| Formula | Symmetry | Theory | Calculated Eg (direct) [eV] | measured |
|---|---|---|---|---|
| lead bismuth oxybromide (PbBiO2Br) | P4/mmm, #123 | HSE | 1.63 | PbBiO2Br (alloy, I4/mmm): band gap 2.64 eV (optical absorption) |